Calculated properties

orthorhombic ordered W₀.₂₅Mo₀.₇₅S₂ in Imm2, No. 44 | PET-OMat-S+D3(BJ) (machine-learned potential) | lowest optical phonon at the zone centre (negative if imaginary) 26.16 cm⁻¹
rhombohedral ScAuH₂F₂ in R3m, No. 160 | rev-vdW-DF2 | energy of formation -1.5 eV per atom
α-tin monoxide in P4/nmm, No. 129, -0.8% biaxial strain in the (100) plane | PBE+D3(BJ) (remark: without LO-TO splitting) | top optical phonon 452 cm⁻¹
cubic magnesium hafnate in Pm3̄m, No. 221 | DFT (PBE) | volume 13 Å³ per atom
Lu2ScAlO6 in I4/m, at 8 GPa | DFT (PBE) | mean electron mass 0.87 electron masses
trigonal H₂NiO₂ in P3̄m1, No. 164 | rVV10 | calculated band gap 1.1 eV [experiment: band gap = 3.5 eV (powder, UV-Vis diffuse reflectance edge)]
rhombohedral Sc₂LaAlO₆ in R3, No. 146 | DFT (r2SCAN) | shear modulus (Hill average) 72.06 GPa | Young's modulus (Hill average) 189.4 GPa | elastic constant C11 299.3 GPa | elastic constant C12 134.4 GPa | elastic constant C13 103.7 GPa
rhombohedral ordered Hf₀.₅Zr₀.₅Se₂ in R3̄m, No. 166, at 6 GPa | LAK | density of states within about 0.2 eV of the Fermi level 0.192 states/eV per atom
orthorhombic V₁₂AlSn₃ in Pmmm, No. 47, at 5 GPa | DFT (r2SCAN) | longest distance from V to its first shell of neighbours 3.038 Å | change in volume -2.699 %
tetragonal Li₂CaSi in P4/mmm, No. 123, P4/mmm order with 33% unlike pairs | DFT (PBEsol) (remark: doubtful) | density of states within about 0.4 eV of the Fermi level 0.539 states/eV per atom
rhombohedral ordered PbGe₀.₅Si₀.₅ in R3m, No. 160 | revPBE | volume 33 Å³ per atom
MgBi2SnO6 in Cm | SevenNet-0 (machine-learned potential) (remark: without LO-TO splitting) | top optical phonon 627 cm⁻¹
orthorhombic KRbAu₂O₄ in Amm2, No. 38 | DFT-LDA (remark: doubtful: it relaxed to a cell whose proportions differ from the given one's by over 8%) | energy of formation -1.0 eV per atom
rhombohedral HgIn in R3̄m, No. 166, -2.4% biaxial strain in the (0001) plane | DFT (r2SCAN) (remark: doubtful: the k-mesh, or the interpolation on it, may be too coarse) | lowest optical phonon at the zone centre (negative if imaginary) 59.48 cm⁻¹
rhombohedral ZrTa₃AlC₅ in R3m, No. 160, -0.75% uniaxial strain along [0001] | DFT-LDA | mean transverse strain 0.167 %
hexagonal Rh₂Al₅ in P6₃/mmc, No. 194, +1.5% biaxial strain in the (10-10) plane, other dimensions held | DFT (PBEsol) | mean distance to the nearest neighbour 2.479 Å | shortest distance from Al to its first shell of neighbours 2.453 Å | longest distance from Al to its first shell of neighbours 3.128 Å
rhombohedral ordered Sn₀.₂Si₀.₈ in R3m, No. 160, +2.4% biaxial strain in the (0001) plane, other dimensions held | DFT (PBEsol) | mean distance to the nearest neighbour 2.420 Å | shortest distance from Sn to its first shell of neighbours 2.549 Å | longest distance from Sn to its first shell of neighbours 2.617 Å
rhombohedral GaAlO₃ in R3̄, No. 148, -1.5% biaxial strain in the (0001) plane | MACE-MPA-0 (machine-learned potential) | energy relative to the unstrained cell 6.566 meV/atom | mean in-plane stress, positive in tension -7.648 GPa
trigonal GaGe₂InTe₅ in P3m1, No. 156, on the lattice of ScGe2InTe5 | optB86b-vdW | calculated band gap 0.0 eV
Hf8C5 in R-3m | WC (remark: doubtful: it includes the strain energy of another functional's geometry) | energy of formation -0.9 eV per atom
hexagonal VTaC₂ in P6̄, No. 174, at 20 GPa | DFT (PBEsol) | volume 10 Å³ per atom
cubic PbTiO3 in Pm-3m | DFT (PBE) (remark: without LO-TO splitting) | top optical phonon 462 cm⁻¹ [experiment: PbTiO3 (tetragonal perovskite, P4mm): highest zone-centre phonon = 626.8 cm⁻¹ (ceramic, 300 K, unpolarised Raman)]
ScGaN2 in P4/mmm, on the lattice of ScAlN2 | DFT (PBEsol) (remark: without LO-TO splitting) | top optical phonon 606 cm⁻¹
cubic CaPb₃ in Pm3̄m, No. 221 | DFT (PBEsol) | lowest optical phonon at the zone centre (negative if imaginary) 42.22 cm⁻¹
trigonal AuCuSnIn in P3m1, No. 156 | DFT (PBE) | volume 21 Å³ per atom
In4PAs3 in P-43m, -0.8% uniaxial strain along [111] | GFN1-xTB (tight binding) | volume 28 Å³ per atom
SrCaO2 in P4/mmm | r2SCAN+D3(BJ) (remark: doubtful: it includes the strain energy of another functional's geometry) | energy relative to the P-6m2 structure -86.93 meV/atom
monoclinic MgCuO₂ in P2₁/m, No. 11 | DFT (PBEsol) | volume 10 Å³ per atom
cubic Mo₆GaBi in Pm3̄, No. 200 | WC | density of states within about 0.2 eV of the Fermi level 0.536 states/eV per atom
tetragonal Sr₆CN₂Te in P4/mmm, No. 123 | PET-OMAD-S (machine-learned potential) (remark: without LO-TO splitting) | top optical phonon 482 cm⁻¹
L12 TiCo3 in Pm-3m, -1% biaxial strain in the (110) plane | MEAM (force field) | volume 12 Å³ per atom [experiment: unstrained TiCo3 (Pm-3m): volume = 11.80 Å³/atom (diffraction)]
tetragonal ordered W₀.₇₅Mo₀.₂₅Se₃ in P4/mmm, No. 123 | DFT (PBE) (remark: without LO-TO splitting) | top optical phonon 275 cm⁻¹